DFT results

AlNbRu2 [Fm-3m, No. 225]; r²SCAN; shear modulus 135 GPa; Young's modulus 342 GPa
BaIn2Ir [Cmcm, No. 63]; r²SCAN; volume 26.3 Å³/atom; vs lab value: volume = 25.71 Å³/atom (diffraction)
tetragonal Ge3Nb5(213) surface, slab: large; learned potential, on a structure that it relaxed and DFT didn't; adsorption energy of H by a learned potential, on a structure that it relaxed and DFT didn't -1.21 eV
MoTi2Zn [P4/mmm, No. 123]; r²SCAN; density 6.81 g/cm³; energy above competing phases -14 meV/atom; cohesive energy 4.33 eV/atom; states at Fermi level 0.92 per eV per atom
MgTi4N5 [C2/m]; r2SCAN+rVV10; net magnetic moment 0.00 μB/atom
Rb2NaScBr6 [Fm-3m]; r2SCAN+rVV10; formation energy -1.97 eV/atom
Ca4As3 [Pbam]; r2SCAN+rVV10; volume 25.5 Å³/atom; vs lab value: volume = 25.64 Å³/atom (150 K, diffraction)
B2O6PbTi [R-3, No. 148]; the study of doping limits (r2SCAN, against HSE06's band edges); n-type doping limit below the conduction-band bottom 0.66 eV; p-type doping limit above the valence-band top 0.96 eV
CrISe [Pmmn, No. 59]; r2SCAN+rVV10; formation energy -0.74 eV/atom
Bi5CdLi6 [P2/m, No. 10]; r2SCAN+rVV10; shear modulus 15 GPa; Young's modulus 39 GPa
D8m pentatungsten trisilicide(101) surface; the study of adsorption in HSE06 (starting from r2SCAN's structures); adsorption energy of O by HSE06 -1.221 eV
Ga3Sr2Zn5 [P4mm, No. 99]; r²SCAN; calculated band gap 0.00 eV
Cu24Al7Pb [Imm2]; r²SCAN; density 8.02 g/cm³; energy above competing phases 45 meV/atom; cohesive energy 3.93 eV/atom; states at Fermi level 0.30 per eV per atom
MoPb7Sn8Te16 [Fmm2, No. 42]; r2SCAN+rVV10; bulk modulus 39 GPa
lithium hexafluorotantalate [R-3, No. 148]; r²SCAN; electronic permittivity by r2SCAN 2.22
Ti(CO3)2 [P21/c], (10-2) surface; r2SCAN+rVV10; surface energy 0.78 J/m2
Cd4Se3Te [P-43m, No. 215], O in an interstitial position; r2SCAN+rVV10; binding energy of one added O atom 0.05 eV; volume that one added O atom takes up 9.9 Å³; change of the cell's net moment with one O atom added 0.00 μB
Ni2SSe2Ta [P21/m, No. 11]; r2SCAN+rVV10; density 7.28 g/cm³; energy above competing phases 44 meV/atom; cohesive energy 5.06 eV/atom; states at Fermi level 0.61 per eV per atom
lanthanum tritelluride(010) surface [Cmcm, No. 63]; r2SCAN+rVV10; work function 5.21 eV; vs lab value: LaTe3 (Cmcm): work function = 4.7 eV (film, 20 nm, (010) face, Kelvin probe force microscopy immediately after exfoliation)
CTaV2 [Cmcm, No. 63], dilute Cl impurity; r²SCAN; heat of solution of Cl on C's site 0.67 eV; heat of solution of Cl on C's site at saturation 3.21 eV; change of volume by one atom of Cl on C's site 7.1 Å³
Hf6CO2 [P-31m], (0001) surface; RPBE; adsorption energy of H by RPBE -0.79 eV
Al2Cu2Se3Te [C2, No. 5]; HSE06; calculated least direct gap 2.09 eV; calculated band gap with spin-orbit coupling 2.01 eV
In32IrS31 [Cm, No. 8]; r²SCAN; largest atomic moment 0.18 μB; magnetisation 0.00 T; lead of parallel spins over the best other order -6 meV per magnetic atom
AuBaSn3(100) surface [I4mm, No. 107]; r²SCAN; work function 3.66 eV
molybdenum(III) sulfide [P21/m, No. 11]; r2SCAN+rVV10; bulk modulus 112 GPa
ZrO2 [P42/nmc]; HSE06; formation energy -3.57 eV/atom; vs lab value: ZrO2 (phase not stated): formation enthalpy = -1090 kJ/mol, or -3.78 eV/atom (298 K)
PtSnTe [Pca21, No. 29]; r2SCAN+rVV10; volume 23.1 Å³/atom
AlCl4Sb2Se2 [P-1, No. 2]; r2SCAN+rVV10; bulk modulus 14 GPa
PtSeS [P3m1], (0001) surface; r2SCAN+rVV10; surface energy 0.23 J/m2
Be4CdTe5 [I-4m2, No. 119], Ge incorporated on the Te sublattice; r2SCAN+rVV10, against HSE06's band edges; defect's acceptor level, above the valence-band top 1.13 eV; defect's deepest level, from the nearer band edge 1.13 eV
PbTi3(10-10) surface [P63/mmc, No. 194]; r²SCAN; surface energy 1.22 J/m2
Ca3MoO6(12-32) surface [R-3, No. 148]; r2SCAN+rVV10; surface energy 1.20 J/m2